Computed values

PBEsol gives the (110) surface of Pb2OFCl [Cmme, #67] (5.3 Å thick film) a valence band maximum below the vacuum level of 5.54 eV.
PET-MAD-S 1.6 (machine-learned potential) gives ZrTiN2 [C2/m] an enthalpy of formation of -1.93 eV atom⁻¹.
r2SCAN gives K substituting for Rb in vacancy-ordered double perovskite Rb2TeBr6 [Fm-3m] (1 in 8) a cell parameter a of 10.85 Å, an average distance from the dopant site to its 12 nearest neighbors of 3.817 Å and an atomic volume change ΔΩ/Ω0 of -0.361 %.
PBEsol predicts that ordered IrAl0.25Ga0.75 [Im-3m, #229] has a bulk modulus K of 247 GPa.
PBE gives a (100)-oriented film of LaMnAs (thickness: approx. 8 Å, indexing: ordered cell) a total magnetic moment per atom of 0.59 μB per atom.
PBE predicts that As substituting for Si in Ge7Si [R3] (1 in 4) has an average DOS within approximately ±0.4 eV of the Fermi level of 0.228 states/eV per atom.
PET-OMat-S (machine-learned potential) gives neutral Cd on the Au site in AuCd [R-3m, #166] (in the gold-rich limit, using a cell of 32 atoms) a formation energy E_f of 0.19 eV.
PET-MAD-S 1.6 (machine-learned potential) gives the (110) surface of W6C5 [C2/m, #12] (8.7 Å thick film) a surface energy of 2.36 J/m².
PBE gives the (110) surface of chalcopyrite CuGaSe2 (13.8 Å thick film) a valence band maximum below the vacuum level of 5.04 eV.
RPBE gives the (100) surface of BaPtSi3 [I4mm, #107] (8.8 Å thick film) (remark: doubtful) an average DOS within approximately ±0.2 eV of the Fermi level of 0.375 states/eV per atom.
PBEsol predicts that a sheet of SnSSe has a valence band maximum below the vacuum level of 6.23 eV.
PBE gives ordered Sc0.6Ga0.4N [C2/m, #12] an enthalpy of formation of -1.08 eV atom⁻¹.
PET-OMat-S (machine-learned potential) predicts that CsRb3Au7Sn2 [R3m, #160] has a G_Hill of 10.24 GPa, an E_Hill of 27.86 GPa, a maximum zone-centre phonon frequency ω_max of the modelled cell of 171.1 cm^-1, an energy relative to the composition-weighted average of Cs4Au7Sn2 and Rb4Au7Sn2 in their R-3m forms of 1.194 meV per atom, a polycrystalline Poisson's ratio ν (Hill average) of 0.360 and a longitudinal acoustic velocity (polycrystalline average) of 2.425 km s⁻¹.
PET-OMAD-S (machine-learned potential) gives the (010) surface of Al5PAs3Sb [Cm] (4.1 Å film) a surface energy of 0.66 J/m².
PET-MAD-S 1.6 (machine-learned potential) gives W3Ge2Si4 [C2/m, #12] an enthalpy of formation of -0.14 eV atom⁻¹.
PBE gives the (11-20) surface of TiNbC2 [R-3m, #166] (4.6 Å thick film) an average DOS within approximately ±0.2 eV of the Fermi level of 0.535 states/eV per atom.
In the lab, CdTe (P63mc) shows a band gap of 1.47 eV (film, UV-Vis absorption). MS2 predicts that wurtzite CdTe [P63mc] (under -3% of biaxial strain in the (0001) plane) has a calculated width of the largest electronic gap close to EF of 1.045 eV and a calculated E_LUMO − E_HOMO of 1.045 eV.
PET-MAD-S 1.6 (machine-learned potential) gives a neutral vacancy on the C sublattice in Ge3C [P3m1, #156] (in the germanium-rich limit, using a cell of 36 atoms) a formation energy E_f of 0.21 eV.
r2SCAN gives substitutional Co on the Ru site in C54 RuAl2 (1 of 8 replaced) a calculated E_LUMO − E_HOMO of 0.034 eV.
PBE0 predicts that ordered Sc0.5Al0.5N [P-3m1, #164] has a calculated width of the largest electronic gap close to EF of 2.006 eV and a calculated E_LUMO − E_HOMO of 2.006 eV.
Experimentally, RuSi (P213) has a band gap of 0.31 eV (activated resistivity). HSE03 gives B20 RuSi a calculated width of the largest electronic gap close to EF of 0.812 eV and a calculated E_LUMO − E_HOMO of 0.812 eV.
r2SCAN+D3(BJ) gives a two-dimensional structure of ordered W0.5Mo0.5S0.5Se1.5 [Cm, #8] (layer count 1) (remark: doubtful) a valence band maximum below the vacuum level of 5.40 eV.
r2SCAN gives tetragonal SrSnO3 [I4/mcm] an enthalpy of formation of -2.51 eV atom⁻¹.
PBEsol predicts that the (100) surface of ordered PdGe0.5Si0.5 [Pmn21, #31] (7.0 Å thick film) has a work function φ of 4.60 eV.
LDA gives a two-dimensional structure of GeBi2Se2Te2 [R3m, #160] (2-layer) (remark: doubtful: the k-points may have missed a band edge, or a crossing of bands) a valence band maximum below the vacuum level of 5.31 eV.
PBE predicts that ordered Sc0.8In0.2N [Immm, #71] has a bulk modulus K of 190 GPa.
PBEsol gives a (10-10)-oriented film of PtCrSb2 (approx. thickness 7 Å, P instead of the outermost Sb) a total magnetic moment per atom of 0.79 μB per atom.
AM05 predicts that a neutral Te vacancy (site 2 of 4) in a sheet of Bi2Sb2SeSTe4 (20-atom cell) (remark: doubtful) has a work function φ of 5.00 eV.
PBEsol predicts that the (11-20) surface of HfMoN2 [P-6m2] (6.0 Å film) has a work function φ of 3.98 eV.
PBEsol gives a (010)-oriented film of BaSnS2 (approx. thickness 12 Å, Ca instead of the outermost Ba) a calculated Eg^dir of 1.783 eV.
MACE-MPA-0 (machine-learned potential) gives neutral Zn on the Cd site in ordered Cd0.5Zn0.5O [P4/mmm, #123] (supercell size: 32 atoms, reference: pure elements) a formation energy E_f of -0.81 eV.
SevenNet-0 (machine-learned potential) predicts that ordered Hf0.5Zr0.5Si [Pmc21, #26] (remark: without LO-TO splitting) has a maximum zone-center phonon frequency (no LO-TO splitting) of 348 cm^-1.